Simulation summary

- CaLiP (No. 62): DFT-r2SCAN distance from the electrons' edge to the other spin's 0.00 eV, electrons' distance to the next band at their edge 0.54 eV, holes' least distance to the next band, among the states near their edge 0.02 eV, hole mass in the lightest direction 0.28 mₑ, hole mass in the heaviest direction 0.87 mₑ, distance from the holes' edge to the other spin's 0.00 eV
- HgMg₂S₃ (No. 36): a calculation of effective masses (r²SCAN on HSE06's structure, without spin-orbit coupling) distance from the electrons' edge to the other spin's 0.00 eV, electrons' distance to the next band at their edge 1.09 eV, holes' least distance to the next band, among the states near their edge 0.00 eV, hole mass in the lightest direction 1.66 mₑ, hole mass in the heaviest direction 2.31 mₑ, distance from the holes' edge to the other spin's 0.00 eV
- SnCd₂O₄ (No. 55): a calculation of effective masses (r²SCAN on HSE06's structure, without spin-orbit coupling) distance from the electrons' edge to the other spin's 0.00 eV, electrons' distance to the next band at their edge 3.22 eV, holes' least distance to the next band, among the states near their edge 0.00 eV, hole mass in the lightest direction 1.85 mₑ, hole mass in the heaviest direction 37.15 mₑ, distance from the holes' edge to the other spin's 0.00 eV
- Bi₂Sr₂Te₅ (No. 164): DFT-r2SCAN distance from the electrons' edge to the other spin's 0.00 eV, electrons' distance to the next band at their edge 0.40 eV, holes' least distance to the next band, among the states near their edge 0.68 eV, hole mass in the lightest direction 0.39 mₑ, hole mass in the heaviest direction 8.43 mₑ, distance from the holes' edge to the other spin's 0.00 eV
- TiS₃ (No. 11): DFT-r2SCAN distance from the electrons' edge to the other spin's 0.00 eV, electrons' distance to the next band at their edge 0.57 eV, holes' least distance to the next band, among the states near their edge 0.01 eV, hole mass in the lightest direction 0.41 mₑ, hole mass in the heaviest direction 17.26 mₑ, distance from the holes' edge to the other spin's 0.00 eV; vs measured: hole mass 0.37 m_e (along a, nano-ARPES)
- CaLi₂SiO₄ (No. 121): a calculation of effective masses (r²SCAN on HSE06's structure, without spin-orbit coupling) distance from the electrons' edge to the other spin's 0.00 eV, electrons' distance to the next band at their edge 0.75 eV, holes' least distance to the next band, among the states near their edge 0.23 eV, hole mass in the lightest direction 2.91 mₑ, hole mass in the heaviest direction 3.31 mₑ, distance from the holes' edge to the other spin's 0.00 eV
- Tl₃LiO₂ (No. 12): DFT-r2SCAN distance from the electrons' edge to the other spin's 0.00 eV, electrons' distance to the next band at their edge 0.84 eV, holes' least distance to the next band, among the states near their edge 0.58 eV, hole mass in the lightest direction 0.74 mₑ, hole mass in the heaviest direction 1.51 mₑ, distance from the holes' edge to the other spin's 0.00 eV
- massicot (PbO): DFT-r2SCAN distance from the electrons' edge to the other spin's 0.00 eV, electrons' distance to the next band at their edge 0.23 eV, holes' least distance to the next band, among the states near their edge 0.05 eV, hole mass in the lightest direction 3.07 mₑ, hole mass in the heaviest direction 3.74 mₑ, distance from the holes' edge to the other spin's 0.00 eV
- GaCa₂SbN₄ (No. 31): a calculation of effective masses (r²SCAN on HSE06's structure, without spin-orbit coupling) distance from the electrons' edge to the other spin's 0.00 eV, electrons' distance to the next band at their edge 2.07 eV, holes' least distance to the next band, among the states near their edge 0.00 eV, hole mass in the lightest direction 1.36 mₑ, hole mass in the heaviest direction 16.11 mₑ, distance from the holes' edge to the other spin's 0.00 eV
- InMg₂AsN₄ (No. 31): a calculation of effective masses (r²SCAN on HSE06's structure, without spin-orbit coupling) distance from the electrons' edge to the other spin's 0.00 eV, electrons' distance to the next band at their edge 2.01 eV, holes' least distance to the next band, among the states near their edge 0.09 eV, hole mass in the lightest direction 0.87 mₑ, hole mass in the heaviest direction 9.52 mₑ, distance from the holes' edge to the other spin's 0.00 eV
- In₂Sr₃O₆ (No. 139): a calculation of effective masses (r²SCAN on HSE06's structure, without spin-orbit coupling) distance from the electrons' edge to the other spin's 0.00 eV, electrons' distance to the next band at their edge 2.06 eV, holes' least distance to the next band, among the states near their edge 0.05 eV, hole mass in the lightest direction 0.63 mₑ, distance from the holes' edge to the other spin's 0.00 eV, holes' distance to the next band at their edge 0.05 eV
- AlCdLa₃S₇ (No. 173): a calculation of effective masses (r²SCAN on HSE06's structure, without spin-orbit coupling) distance from the electrons' edge to the other spin's 0.00 eV, electrons' distance to the next band at their edge 0.41 eV, holes' least distance to the next band, among the states near their edge 0.00 eV, hole mass in the lightest direction 1.86 mₑ, hole mass in the heaviest direction 2.85 mₑ, distance from the holes' edge to the other spin's 0.00 eV
- SrB₄O₇ (No. 31): a calculation of effective masses (r²SCAN on HSE06's structure, without spin-orbit coupling) distance from the electrons' edge to the other spin's 0.00 eV, electrons' distance to the next band at their edge 0.44 eV, holes' least distance to the next band, among the states near their edge 0.00 eV, hole mass in the lightest direction 2.51 mₑ, hole mass in the heaviest direction 11.61 mₑ, distance from the holes' edge to the other spin's 0.00 eV
- MgAl2SiN4 (I-42m): a calculation of effective masses (r²SCAN on HSE06's structure, without spin-orbit coupling) distance from the electrons' edge to the other spin's 0.00 eV, electrons' distance to the next band at their edge 0.94 eV, holes' least distance to the next band, among the states near their edge 0.22 eV, hole mass in the lightest direction 1.98 mₑ, hole mass in the heaviest direction 2.89 mₑ, distance from the holes' edge to the other spin's 0.00 eV
- NaGe2N3 (Cmc21): a calculation of effective masses (r²SCAN on HSE06's structure, without spin-orbit coupling) distance from the electrons' edge to the other spin's 0.00 eV, electrons' distance to the next band at their edge 1.98 eV, holes' least distance to the next band, among the states near their edge 0.00 eV, hole mass in the lightest direction 1.74 mₑ, hole mass in the heaviest direction 6.04 mₑ, distance from the holes' edge to the other spin's 0.00 eV
- Mg₂Bi₂Te₅ (No. 164): DFT-r2SCAN distance from the electrons' edge to the other spin's 0.00 eV, electrons' distance to the next band at their edge 0.73 eV, holes' least distance to the next band, among the states near their edge 0.67 eV, hole mass in the lightest direction 0.25 mₑ, hole mass in the heaviest direction 0.41 mₑ, distance from the holes' edge to the other spin's 0.00 eV